First-principles data

ordered In0.25Ga0.5Al0.25Sb (Pmm2, No. 25), -0.8% biaxial strain in the (001) plane / PET-OMAD-S (machine-learned potential) / volume 29.9 Å³ per atom
TiWO5 (Pmn21) / SevenNet-l3i5 (machine-learned potential) / volume 13.6 Å³ per atom
Na2Fe3PdO6 (R-3m, No. 166) / PBE+U / volume 14.9 Å³ per atom
SnPbSe2 (R-3m, No. 166), -1.2% biaxial strain in the (10-10) plane / DFT (PBE) / volume 28.7 Å³ per atom
wurtzite aluminum antimonide, started as wurtzite / DFT (PBE) / volume 30.1 Å³ per atom [lab value: AlSb (F-43m): volume = 28.86 Å³/atom (diffraction)]
ordered Mg0.5Zn0.5Te (P3m1, No. 156), +1.5% biaxial strain in the (11-20) plane / DFT (PBEsol) / volume 31.1 Å³ per atom
ZrGe3Si2N8 (C2, No. 5) / DFT (PBEsol) / volume 11.2 Å³ per atom
zinc blende Si0.5Ge0.5 (F-43m, No. 216), -1.6% biaxial strain in the (001) plane / optB88-vdW / volume 21.7 Å³ per atom
HfTi2C3 (C2/m, No. 12), +1% uniaxial strain along [100] / PET-MAD-S 1.6 (machine-learned potential) / volume 11.1 Å³ per atom
Y3AlIn2N6 (P31m, No. 157) / PET-OMat-S (machine-learned potential) / volume 16.1 Å³ per atom
lithium carbonate (P6_3/mcm, No. 193) / AM05 / volume 8.2 Å³ per atom [lab value: Li2CO3 (C2/c): volume = 9.74 Å³/atom (diffraction)]
ordered Ga1.5Al0.5O3 (R3, No. 146) / DFT (PBE) / volume 9.7 Å³ per atom
AlCu (P63/mmc) / EAM (force field) (remark: doubtful: it relaxed to a cell whose proportions differ from the given one's by over 8%) / volume 14.4 Å³ per atom [lab value: AlCu (C2/m): volume = 14.03 Å³/atom (diffraction)]
YLuCl6 (C2) / PBE+D3(BJ) / volume 29.5 Å³ per atom
CaPbZr2O6 (P4/mmm) / DFT (PBEsol) / volume 14.0 Å³ per atom
Mo4Cr4CN7 (P3m1, No. 156), +1% biaxial strain in the (0001) plane / DFT (PBE) (remark: doubtful) / volume 9.3 Å³ per atom
TaInS2 (P-6m2, No. 187) / r2SCAN+rVV10 / volume 20.6 Å³ per atom
ordered Si1.5Sn0.5C (I-4m2, No. 119), at 5 GPa / PET-OMat-S (machine-learned potential) / volume 14.6 Å³ per atom
zinc-blende CdTe (F-43m), +1.5% biaxial strain in the (001) plane / Stillinger-Weber (force field) / volume 35.0 Å³ per atom [lab value: unstrained CdTe (F-43m): volume = 34.01 Å³/atom (diffraction)]
WMo2 (P-3m1, No. 164), +3.6% biaxial strain in the (0001) plane / r2SCAN+rVV10 / volume 16.3 Å³ per atom
CdSnMgO3 (Pmm2, No. 25) / DFT (r2SCAN) / volume 17.3 Å³ per atom
ZrSiC2 (P3m1, No. 156), at 9 GPa / DFT (PBEsol) / volume 12.5 Å³ per atom
isoferroplatinum (Pt3Fe) / CHGNet 0.3.0 (machine-learned potential) / volume 14.7 Å³ per atom [lab value: volume = 14.42 Å³/atom (diffraction)]
Ge2As2Te5 (P-3m1) / rev-vdW-DF2 / volume 27.6 Å³ per atom